compound  symmetry  case  method  remark  result  expt.
ZrSeTe  P3m1, #156  two-dimensional crystal, 5 monolayers  PBE+SOC  doubtful  work function 4.86 eV  -
ordered W0.5Mo0.5O3  Pmn2_1, #31  two-dimensional crystal, 1 monolayer  DFT (PBE)  -  computed smallest direct gap 2.166 eV  -
orthorhombic PtSi  Pnma  (001) surface, 11.8 Å film  DFT (PBE)  -  work function 4.76 eV  PtSi (Pnma): work function 5.4 eV (approximate mid-value of reported values)
SnGeSi4(010)  Imm2, #44  H-terminated 8.0 Å slab  DFT (PBEsol)  -  distance between the film's outermost nuclei other than H 6.132 Å; shortest distance between two atoms other than H 2.341 Å  -
Tl3AsSe3  R3m, #160  -  MACE-MPA-0 (machine-learned potential)  -  volume 31.7 Å³ per atom  volume 28.50 Å³/atom (diffraction)
TiSi(100)  Cmmm, #65  3.6 Å thick film  DFT (PBE)  -  work function 3.73 eV  -
TiTaSi2  P-6m2  -  DFT (PBEsol)  -  density of states within about 0.2 eV of the Fermi level 0.417 states/eV per atom; mean Fermi velocity 6.573 10⁵ m/s  -
LiBaPdH3  P63/mmc  -  MACE-MPA-0 (machine-learned potential)  -  shear modulus (Hill average) 15.56 GPa; Young's modulus (Hill average) 41.79 GPa; elastic constant C11 73.17 GPa; elastic constant C12 39.56 GPa; elastic constant C13 13.75 GPa; elastic constant C33 119.7 GPa  -
NaCl(110)  -  7.9 Å thick film  DFT-LDA  doubtful: it includes the strain energy of another functional's geometry  surface energy 0.43 J/m²  NaCl (Fm-3m): surface energy 0.3 J/m² (experimental)
monoclinic Co3Se4(001)  -  5.3 Å thick film  DFT (PBEsol)  -  mean distance to the nearest neighbour 2.181 Å; distance between the film's outermost nuclei 4.427 Å; shortest distance between two atoms 2.141 Å  -
ordered HfSe1.5S1.5  Pm, #6  two-dimensional crystal, 3 monolayers  PET-MAD-S 1.6+D3(BJ) (machine-learned potential)  -  cleavage energy 0.32 J/m²  -
MnFe2Pd3Ni6  Pm, #6  neutral Fe antisite on the Pd site (next to 2 Fe, 2 Mn, 6 Ni and 2 Pd), supercell size: 24 atoms  DFT (PBEsol)  -  mean outward shift of the defect site's first shell of neighbours -0.036 Å; largest shift of a host atom 0.056 Å  -
HfZrNbN3  P21/m  (100) surface, 16.7 Å film  DFT (PBE)  -  mean distance to the nearest neighbour 2.179 Å; distance between the film's outermost nuclei 15.41 Å; shortest distance between two atoms 2.031 Å  -
MgZnO2  Cm  -  DFT (PBEsol)  -  formation energy -2.10 eV per atom  -
InAlPSb  R3m, #160  neutral Al antisite on the In site, 28 atoms per supercell, pure elements as reference  DFT (PBE)  doubtful: it includes the strain energy of another functional's geometry  formation energy -0.91 eV  -
WCrB8  C2/m  C substituting for B (site 2 of 4), 4.17% C  r2SCAN meta-GGA  -  density of states within about 0.4 eV of the Fermi level 0.126 states/eV per atom  -
BaLa2HfO6  -  thin film exposing the (001) face, ~9 Å thick, indexed on the ordered crystal's axes, outermost La replaced by Y  DFT (PBEsol)  -  ionization potential 4.84 eV  -
InBP2  -  thin film exposing the (11-20) face, ~7 Å thick, indexed on the ordered crystal's axes, outermost P replaced by Sb  DFT (PBE)  -  electron affinity 4.24 eV  -
YTaC2  R-3m, #166  Zr substituting for Ta, 1 out of 7  r2SCAN meta-GGA  -  density of states within about 0.4 eV of the Fermi level 0.187 states/eV per atom  -
ordered W0.5Mo0.5S2  Pm, #6  two-dimensional crystal, 1 monolayer  revTPSS  -  electron affinity 4.03 eV  -
zincblende GaN  -  -  DFT (PBE)  -  lattice constant a 4.550 Å; density 5.904 g/cm³; mean distance to the nearest neighbour 1.970 Å; mean distance from Ga to its 4 nearest neighbours 1.970 Å  a = 4.52 Å (β), density 6.095 g/cm³ (zincblende)
rocksalt HoN(001)  -  4.8 Å thick film  DFT (PBEsol)  -  mean distance to the nearest neighbour 2.245 Å; distance between the film's outermost nuclei 2.338 Å; shortest distance between two atoms 2.245 Å  -
Bi2S3  -  Sb substituting for S (3-fold site) in a sheet, 1 out of 18  r2SCAN+D3(BJ)  doubtful: it includes the strain energy of another functional's geometry  substitution energy 2.16 eV  -
MnHfO3  R3c, #161  neutral Mn vacancy, supercell size: 40 atoms  DFT-LDA  -  mean outward shift of the defect site's first shell of neighbours 0.171 Å; largest shift of a host atom 0.247 Å  -